Calculated properties

Calculations on Ga4As2BiP (I-4) with vdW-DF2 yield a theoretical Eg of 0.00 eV. With r²SCAN, we obtain for CsRb2InBr3Cl (Pm) ((001) biaxial strain, ε = -0.8%) an orientationally averaged electronic relative permittivity εr,∞ of 2.850 and a mean long-wavelength refractive index of 1.688. Calculations on Cd3SeTe2 (C2/c) with GGA-PBEsol yield a V/N of 25.4 A^3/atom. With GGA-PBEsol, we obtain for Ba2YTaO6 (C2/m) an enthalpy of formation of -3.27 eV atom⁻¹. Calculations on Cs2PtCl2Br2 (Pmm2) ((001) biaxial strain, ε = -2%) with HISS (remark: without LO-TO splitting) yield a highest Γ-point phonon frequency of 317 cm^-1. Calculations on PbBrI (R-3m) ((0001) biaxial strain, ε = +1%) with DFT-LDA yield a theoretical Eg of 1.89 eV. Calculations on LaYCo (Immm) with r²SCAN yield a lattice parameter along the a axis of 3.619 angstrom, a lattice parameter b of 7.234 angstrom, a unit-cell parameter c of 11.94 angstrom, a D_calc of 6.092 g/cm³, a mean nearest-neighbour distance of 2.681 angstrom and a shortest Co nearest-neighbour distance of 2.608 angstrom. Calculations on chalcopyrite CuInSe2 (I-42d) with r²SCANh yield a theoretical min. direct gap of 0.633 eV. As measured, it has a band gap of 1.05 eV (chalcopyrite, p-type). With GGA-PBEsol, we obtain for ZrGeO4 (I4_1/amd) a V/N of 11.7 A^3/atom. Measurements on ZrGeO4 (I41/a) find a volume of 10.41 Å³/atom (diffraction). With MACE-MPA-0 (machine-learned potential), we obtain for NaBaLaBr6 (P3) a bulk modulus K of 28 GPa. Calculations on CsLiZnTe2 (P3m1) with mBJ+SOC yield an electron band mass of 0.24 m_0. With Stillinger-Weber (force field), we obtain for Cd5Hg2S6Se (Imm2) (uniaxial strain ∥ [100]: -2%) a V/N of 25.1 A^3/atom. With HSE, we obtain for ThOsH6 (R-3m) an electron band mass of 0.68 m_0. Calculations on Pb2SnSTe2 (P3m1) with HSE yield a theoretical min. direct gap of 0.792 eV and a directionally averaged hole effective mass (harmonic mean) of 0.157 m_0. With HSEsol, we obtain for VSn3O8 (Immm) an electron band mass of 1.89 m_0. Calculations on CaMg2Y3Te3Se3 (Cm) with GGA-PBEsol yield a bulk modulus K of 59 GPa. Calculations on SiC2As4 (Pn-3m) with r²SCAN+SOC yield a V/N of 69.9 A^3/atom. Calculations on Ir2NiAu2 (R-3m) (at the lattice parameters of Ir2Cu2Ni) with GGA-PBEsol yield a theoretical Eg of 0.00 eV. Calculations on NbBSe (R-3m) (uniaxial strain ∥ [1-100]: -0.75%) with v2-sregTM yield a theoretical Eg of 0.00 eV. Calculations on Zr3HfCN3 (Amm2) with HSE yield a theoretical Eg of 0.00 eV. Calculations on Ga4AlN4As (I-4m2) with GGA-PBEsol yield a density of electronic states g(E) within roughly 0.2 eV on either side of the Fermi level of 0.092 states/eV per atom, a modulus of rigidity (Hill average) of 69.01 GPa, a Hill-averaged Young's modulus of 179.4 GPa, a second-order elastic constant C11 of 251.4 GPa, a second-order elastic constant C12 of 88.58 GPa and a second-order elastic constant C13 of 119.3 GPa. Calculations on Ga6P2AsSb3 (P3m1) with HSE (remark: doubtful: it includes the strain energy of another functional's geometry) yield an enthalpy of formation of -0.30 eV atom⁻¹. Calculations on KLaSTe (R3m) with r²SCAN yield a lattice parameter along the a axis of 4.483 angstrom, a unit-cell parameter c of 23.36 angstrom, a D_calc of 4.139 g/cm³, a mean nearest-neighbour distance of 3.118 angstrom and an average distance from Te to its 6 nearest neighbors of 3.350 angstrom. With r²SCAN, we obtain for MoPtNi2 (Pmm2) (remark: doubtful: the k-mesh, or the interpolation on it, may be too coarse) an electron-phonon coupling constant λ of 0.395 and a conduction-electron mean free path at 300 K of 6.301 nm.